Computed values

When cementite (Fe₃C) (space group Pnma) is calculated with r2SCAN, the calculated bandgap energy is 0.00 eV. Experiment gives it a band gap of 0 eV (a metal, no gap).

We ran LAK on PbAl2HfO6 (space group Imm2) and found that its calculated bandgap energy is 3.64 eV.

When M-type TaLuO₄ (space group C2/c) is calculated with HSE06@PBE, the calculated bandgap energy is 6.04 eV.

When cubic TaKO₃ (-1% biaxial strain in the (001) plane) is calculated with GW (G0W0@PBE), the calculated bandgap energy is 3.21 eV. As measured, TaKO3 (Pm-3m) has a band gap of 3.6 eV (n-type).

When CsCl-type MnNi (+2% biaxial strain in the (001) plane) is calculated with r2SCAN, the calculated bandgap energy is 0.00 eV. In the lab, unstrained MnNi (L1_0, P4/mmm) shows a band gap of 0 eV (a metal, no gap).

We ran LDA on ZrS (space group P4/nmm) (+1% biaxial strain in the (100) plane) and found that its calculated bandgap energy is 0.00 eV. In experiments on unstrained ZrS (NaCl type, Fm-3m), the band gap is 0 eV (a metal, no gap).

When ordered WSe₁.₅S₀.₅ (space group Cm) (+1.6% biaxial strain in the (001) plane) is calculated with GW (G0W0@PBE), the calculated bandgap energy is 1.24 eV.

We ran r2SCAN on V3Co3SnGeSi2 (space group Pm) and found that its calculated bandgap energy is 0.18 eV.

When GeSc₂Se₂Te₂ (space group Imm2) (-3% biaxial strain in the (001) plane) is calculated with PBE+SOC (remark: doubtful: so small a gap may close between the k-points), the calculated bandgap energy is 0.03 eV.

When Ga4As2N3Sb3 (space group Cm) is calculated with rSCAN, the calculated bandgap energy is 0.00 eV.

When Si₂N₂O (space group Cmc2₁) (-3% biaxial strain in the (010) plane) is calculated with PBE0@PBE, the calculated bandgap energy is 7.79 eV.

When ordered Mg₀.₂₅Cd₀.₂₅Zn₀.₅Te (space group Cm) (-0.75% biaxial strain in the (001) plane) is calculated with HSE06@PBE, the calculated bandgap energy is 2.00 eV.

We ran PBE+D3(BJ) on SnSeTe (space group Pm) (on the lattice of MoSeTe) and found that its calculated bandgap energy is 0.00 eV.

We ran PBEsol on ScAuO₃ (space group C2/c) and found that its calculated bandgap energy is 1.00 eV.

We ran HSE06@PBE on PdCs₂I₂F₄ (space group C2/m) (-1.2% biaxial strain in the (010) plane) and found that its calculated bandgap energy is 1.26 eV.

When Mo2CrN3 (space group Cmc21) (+2.4% biaxial strain in the (001) plane) is calculated with r2SCAN, the calculated bandgap energy is 0.00 eV.

We ran r2SCAN on Ca₃GeO (space group Imma) and found that its calculated bandgap energy is 0.39 eV. As measured, it has a band gap of 0.8 eV (powder, diffuse reflectance).

When a two-dimensional (2D) nanosheet of AlCuTe₂ (+6% uniaxial strain in its plane, at right angles to a shortest lattice vector) is calculated with HSEsol, the calculated bandgap energy is 1.33 eV.

When CuCo₅ (space group P-62m) is calculated with LDA, the calculated bandgap energy is 0.00 eV.

When ordered ZrSi₀.₈₇₅Ge₀.₁₂₅ (space group C2/m) is calculated with r2SCAN, the calculated bandgap energy is 0.00 eV.

We ran HSE06@PBE on ordered In₀.₅Ga₀.₅Se (space group R3m) (+1% biaxial strain in the (0001) plane) and found that its calculated bandgap energy is 0.69 eV.

We ran PBEsol on In2AlP2Sb (space group Imm2) (+1.5% biaxial strain in the (100) plane) (remark: doubtful: the gap is so narrow that the bands may be crossed or inverted) and found that its calculated bandgap energy is 0.04 eV.

When ordered BaZr₀.₅Ti₀.₅O₃ (space group I4/mmm) (on the lattice of Ba2ZrPbO6) is calculated with HSE06, the calculated bandgap energy is 3.51 eV. In experiments on unstrained BaZr0.5Ti0.5O3 (alloy, Pm-3m), the band gap is 3.3 eV (diffuse reflectance).

When W₂TeO₉ (space group Imma) (Imma order with 44% unlike pairs) is calculated with LDA, the calculated bandgap energy is 1.07 eV.